With r2SCAN, we obtain for the point defect Va_Si^{0} (10-fold site) in Pt2 Si2 Ti1 Zr1 (R3m) (supercell of 24 atoms) a computed widest gap near the Fermi level of 0.336 eV and a computed gap between filled and empty levels of 0.000 eV.
Calculations on the point defect In_Cd (next to 4 Te) in Cd2 S2 Te3 Zn3 (Cm) (substitution level 1/6) with HSE12s yield a computed widest gap near the Fermi level of 0.975 eV and a computed gap between filled and empty levels of 0.000 eV.
Calculations on a neutral Sn-on-S antisite (next to 1 Pt and 2 Sn) in Sn3PtS8 (R-3m) (24-atom cell) with r2SCAN50 yield a computed widest gap near the Fermi level of 2.005 eV and a computed gap between filled and empty levels of 2.005 eV.
With r2SCAN0, we obtain for the point defect P_N (site 1 of 3) in Cl1 N5 S5 (C2/c) (substitution level 1/20) a computed widest gap near the Fermi level of 2.917 eV and a computed gap between filled and empty levels of 2.917 eV.
Calculations on the point defect B_Be in Be1 Te4 Zn3 (P3m1) (substitution level 1/4) with PBEsol (remark: doubtful: the moment doesn't fit the electron count, so bands are partly filled on this k-mesh) yield a computed widest gap near the Fermi level of 0.355 eV and a computed gap between filled and empty levels of 0.000 eV.
With HSE06, we obtain for the point defect Rh_Ni in Ni2 O4 Si1 (Fd-3m) (substitution level 1/16) (remark: doubtful) a computed widest gap near the Fermi level of 1.626 eV, a computed gap between filled and empty levels of 1.281 eV, a net spin moment of the cell of 29 μB and a largest spin moment on one atom of 1.719 μB.
With WC, we obtain for a neutral Ga-on-P antisite (next to 4 Ga) in InGa2Al3P6 (P3m1) (48-atom cell) (remark: doubtful) a computed widest gap near the Fermi level of 0.350 eV.
With HSEsol, we obtain for Mg2AgF5 (Cmcm) a computed widest gap near the Fermi level of 4.145 eV and a computed gap between filled and empty levels of 4.145 eV.
Calculations on a neutral Ga-on-Sb antisite (site 1 of 4) in GaAl5Sb6 (Pmm2) (48-atom cell) with DD-PBE0 yield a computed widest gap near the Fermi level of 0.766 eV and a largest spin moment on one atom of 0.208 μB.
With HSE06+D3(BJ), we obtain for the point defect Va_Ga^{0} (next to 1 Ga and 3 Se) in Ga2 S1 Se1 (R-3m) (supercell of 32 atoms) a computed widest gap near the Fermi level of 1.015 eV and a computed gap between filled and empty levels of 0.000 eV.
With HSE06, we obtain for the point defect Se_O (4-fold site) in M'-YTaO4 (6.25% Se doping) a computed widest gap near the Fermi level of 4.492 eV and a computed gap between filled and empty levels of 4.492 eV. As measured, YTaO4 (P2/c) has an optical gap of 5.1 eV (at an unstated temperature, from absorption and luminescence, on a powder).
Calculations on the point defect As_Cu in chalcopyrite CuAlSe2 (I-42d) (substitution level 1/10) with PBEsol yield a computed widest gap near the Fermi level of 0.837 eV and a computed gap between filled and empty levels of 0.837 eV. Measurements on undoped CuAlSe2 (chalcopyrite, I-42d) find a band gap of 2.67 eV (298 K).